{"compound": "Nb3Se6W", "space_group": "R3, no. 146", "method": "r²SCAN", "ρ [g/cm3]": 7.536, "⟨d_NN⟩ [Å]": 2.576, "lattice parameter along the a axis [Å]": 6.262, "lattice parameter c [Å]": 18.23, "mean Se-site bond distance (CN = 4) [Å]": 2.602}
{"compound": "Cu2Co8In5Ga", "space_group": "I4/mmm", "method": "r²SCAN", "ρ [g/cm3]": 9.249, "⟨d_NN⟩ [Å]": 2.566, "lattice parameter along the a axis [Å]": 4.346, "lattice parameter c [Å]": 23.62, "mean Cu-site bond distance (CN = 8) [Å]": 2.486}
{"compound": "MoPt3S8", "space_group": "C2/m, no. 12", "method": "r2SCAN+rVV10", "ρ [g/cm3]": 6.887, "⟨d_NN⟩ [Å]": 2.394, "lattice parameter along the a axis [Å]": 21.85, "length of lattice vector b [Å]": 3.486, "lattice parameter c [Å]": 6.171, "angle between the a and c axes of the conventional cell [deg]": 105.8}
{"compound": "CoNi6Pt", "space_group": "Pmm2, no. 25", "method": "GGA-PBEsol", "ρ [g/cm3]": 11.37, "⟨d_NN⟩ [Å]": 2.451, "lattice parameter along the a axis [Å]": 4.074, "length of lattice vector b [Å]": 5.024, "lattice parameter c [Å]": 4.327, "mean Pt-site bond distance (CN = 12) [Å]": 2.524}
{"compound": "zirconium dodecaboride (ZrB12)", "space_group": "Fm-3m, no. 225", "system": "-1% biaxial strain parallel to (001)", "method": "r²SCAN", "ρ [g/cm3]": 3.688, "⟨d_NN⟩ [Å]": 1.752, "minimum first-shell coordination distance d_min of Zr [Å]": 2.719, "longest Zr bond length in the first coordination shell [Å]": 2.752, "out-of-plane strain ε_⊥ for the (001) orientation [%]": 0.513, "measured": "unstrained ZrB12 (D2f (UB12 type), Fm-3m): density 3.63 g/cm³ (X-ray density)"}
{"compound": "Cu2PdSi", "space_group": "P4/mmm, no. 123", "method": "r²SCAN", "ρ [g/cm3]": 8.647, "⟨d_NN⟩ [Å]": 2.567, "lattice parameter along the a axis [Å]": 3.630, "lattice parameter c [Å]": 3.813, "shortest interatomic distance involving Pd [Å]": 2.567}
{"compound": "Ca4RhSn3", "space_group": "Pmm2, no. 25", "method": "r²SCAN", "ρ [g/cm3]": 4.463, "⟨d_NN⟩ [Å]": 2.955, "lattice parameter along the a axis [Å]": 4.398, "length of lattice vector b [Å]": 4.690, "lattice parameter c [Å]": 11.18, "mean Sn-site bond distance (CN = 2) [Å]": 2.799}
{"compound": "As4Ba2Cr4N", "space_group": "Pmmm, no. 47", "system": "↑↓↑↓ spin stacking of (100) planes", "method": "r²SCAN", "ρ [g/cm3]": 5.806, "⟨d_NN⟩ [Å]": 2.475}
{"compound": "Rb2HgRuF6", "space_group": "Fm-3m", "method": "r²SCAN", "ρ [g/cm3]": 4.626, "⟨d_NN⟩ [Å]": 2.305, "lattice parameter along the a axis [Å]": 9.444, "mean Hg-site bond distance (CN = 6) [Å]": 2.790}
{"compound": "GaNbO2", "space_group": "R-3m, no. 166", "method": "r²SCAN", "ρ [g/cm3]": 6.421, "⟨d_NN⟩ [Å]": 2.128, "lattice parameter along the a axis [Å]": 2.901, "lattice parameter c [Å]": 20.73, "mean Nb-site bond distance (CN = 6) [Å]": 2.119}
{"compound": "CuGePd2", "space_group": "Fm-3m, no. 225", "method": "r²SCAN", "ρ [g/cm3]": 10.41, "⟨d_NN⟩ [Å]": 2.625, "lattice parameter along the a axis [Å]": 6.062, "mean Ge-site bond distance (CN = 8) [Å]": 2.625}
{"compound": "MnCo4MgAl2", "space_group": "Pmmm", "method": "r²SCAN", "remark": "doubtful", "ρ [g/cm3]": 6.355, "⟨d_NN⟩ [Å]": 2.462, "lattice parameter along the a axis [Å]": 2.958, "length of lattice vector b [Å]": 4.027, "lattice parameter c [Å]": 8.092, "mean Mg-site bond distance (CN = 14) [Å]": 2.699}
{"compound": "KPbBr3", "space_group": "R-3c", "method": "HSE", "ρ [g/cm3]": 4.158, "⟨d_NN⟩ [Å]": 3.068, "lattice parameter along the a axis [Å]": 8.238, "lattice parameter c [Å]": 19.82, "mean K-site bond distance (CN = 3) [Å]": 3.269}
{"compound": "Mg2Sn2SiO8", "space_group": "C2/m", "method": "r²SCAN", "ρ [g/cm3]": 4.999, "⟨d_NN⟩ [Å]": 1.913, "lattice parameter along the a axis [Å]": 11.83, "length of lattice vector b [Å]": 3.047, "lattice parameter c [Å]": 9.662, "angle between the a and c axes of the conventional cell [deg]": 122.5}
{"compound": "ordered Cs0.5Rb0.5F2", "space_group": "P4/mmm, no. 123", "method": "r²SCAN", "ρ [g/cm3]": 4.075, "⟨d_NN⟩ [Å]": 2.218}
{"compound": "InSbTe2", "space_group": "Fd-3m, no. 227", "method": "r²SCAN", "ρ [g/cm3]": 6.362, "⟨d_NN⟩ [Å]": 3.153, "lattice parameter along the a axis [Å]": 12.71}
{"compound": "Mg2P4Sr3", "space_group": "C2/m, no. 12", "method": "r²SCAN", "ρ [g/cm3]": 3.275, "⟨d_NN⟩ [Å]": 2.668, "lattice parameter along the a axis [Å]": 16.02, "length of lattice vector b [Å]": 4.337, "lattice parameter c [Å]": 6.848, "angle between the a and c axes of the conventional cell [deg]": 111.9}
{"compound": "Ag2CdSiTe4", "space_group": "I-4, no. 82", "method": "HSE", "ρ [g/cm3]": 5.668, "⟨d_NN⟩ [Å]": 2.639, "lattice parameter along the a axis [Å]": 6.411, "lattice parameter c [Å]": 12.36, "mean Cd-site bond distance (CN = 4) [Å]": 2.834}
{"compound": "IrO6Ta2", "space_group": "P-3m1, no. 164", "method": "r²SCAN", "ρ [g/cm3]": 11.54, "⟨d_NN⟩ [Å]": 2.094, "lattice parameter along the a axis [Å]": 3.415, "lattice parameter c [Å]": 9.262, "mean Ta-site bond distance (CN = 8) [Å]": 2.106}
{"compound": "AlBe2GaP6Si2", "space_group": "P1, no. 1", "method": "HSE", "ρ [g/cm3]": 2.785, "⟨d_NN⟩ [Å]": 2.208, "lattice parameter along the a axis [Å]": 6.366, "length of lattice vector b [Å]": 6.368, "lattice parameter c [Å]": 7.076, "mean P-site bond distance (CN = 4) [Å]": 2.262}
{"compound": "Cl6Na3Sc", "space_group": "R-3, no. 148", "method": "GGA-PBEsol", "ρ [g/cm3]": 2.213, "⟨d_NN⟩ [Å]": 2.562, "lattice parameter along the a axis [Å]": 6.960, "lattice parameter c [Å]": 17.52, "mean Sc-site bond distance (CN = 6) [Å]": 2.477}
{"compound": "C8Si7W", "space_group": "P3m1, no. 156", "method": "r²SCAN", "ρ [g/cm3]": 4.642, "⟨d_NN⟩ [Å]": 1.894, "lattice parameter along the a axis [Å]": 3.086, "lattice parameter c [Å]": 20.67, "mean W-site bond distance (CN = 4) [Å]": 2.045}
{"compound": "xenon (Xe)", "space_group": "P63/mmc, no. 194", "method": "HSE06+D3", "ρ [g/cm3]": 3.027, "⟨d_NN⟩ [Å]": 4.668, "lattice parameter along the a axis [Å]": 4.668, "lattice parameter c [Å]": 7.632, "shortest interatomic distance involving Xe [Å]": 4.668, "measured": "Xe (P63/mmc): a = 4.34 Å (film, 26 K); Xe (solid, Fm-3m): density 3.78 g/cm³ (solid, cryogenic)"}
{"compound": "NbMnSb", "space_group": "P4/nmm", "method": "r²SCAN", "ρ [g/cm3]": 8.575, "⟨d_NN⟩ [Å]": 2.625, "lattice parameter along the a axis [Å]": 4.115, "lattice parameter c [Å]": 6.165, "mean Nb-site bond distance (CN = 4) [Å]": 2.610}
{"compound": "Ni3Ru", "space_group": "Pm-3m, no. 221", "method": "r²SCAN", "ρ [g/cm3]": 10.20, "⟨d_NN⟩ [Å]": 2.517, "lattice parameter along the a axis [Å]": 3.560, "mean Ni-site bond distance (CN = 12) [Å]": 2.517}
{"compound": "CrRhTa2V2", "space_group": "P2/m, no. 10", "method": "r²SCAN", "ρ [g/cm3]": 11.66, "⟨d_NN⟩ [Å]": 2.633}
{"compound": "BaSn", "space_group": "Cmcm", "method": "r²SCAN", "ρ [g/cm3]": 5.328, "⟨d_NN⟩ [Å]": 3.319, "lattice parameter along the a axis [Å]": 5.366, "length of lattice vector b [Å]": 12.63, "lattice parameter c [Å]": 4.709, "shortest interatomic distance involving Sn [Å]": 2.984, "measured": "a = 5.31, b = 12.485, c = 4.65 Å (on the paper's own axes)"}
{"compound": "RuTi3", "space_group": "Pm-3n, no. 223", "method": "r²SCAN", "ρ [g/cm3]": 6.499, "⟨d_NN⟩ [Å]": 2.574, "lattice parameter along the a axis [Å]": 5.001, "mean Ti-site bond distance (CN = 14) [Å]": 2.906}
{"compound": "IrRh3Zr2", "space_group": "R-3m, no. 166", "method": "r²SCAN", "ρ [g/cm3]": 11.46, "⟨d_NN⟩ [Å]": 2.737, "lattice parameter along the a axis [Å]": 5.169, "lattice parameter c [Å]": 12.84, "mean Rh-site bond distance (CN = 6) [Å]": 2.592}
{"compound": "AlAu8Zn2", "space_group": "C2/m, no. 12", "method": "GGA-PBEsol", "ρ [g/cm3]": 16.12, "⟨d_NN⟩ [Å]": 2.701, "lattice parameter along the a axis [Å]": 14.28, "length of lattice vector b [Å]": 4.080, "lattice parameter c [Å]": 6.457, "angle between the a and c axes of the conventional cell [deg]": 108.3}
{"compound": "Ba5OSSb2", "space_group": "P4/mmm, no. 123", "method": "HSE", "ρ [g/cm3]": 4.954, "⟨d_NN⟩ [Å]": 3.058, "lattice parameter along the a axis [Å]": 5.154, "lattice parameter c [Å]": 12.34, "mean S-site bond distance (CN = 2) [Å]": 3.011}
{"compound": "carbon (C)", "space_group": "P43212, no. 96", "method": "r²SCAN", "ρ [g/cm3]": 3.547, "⟨d_NN⟩ [Å]": 1.571, "lattice parameter along the a axis [Å]": 3.799, "lattice parameter c [Å]": 4.676, "mean C-site bond distance (CN = 4) [Å]": 1.584, "measured": "C (lonsdaleite, P63/mmc): density 3.51 g/cm³"}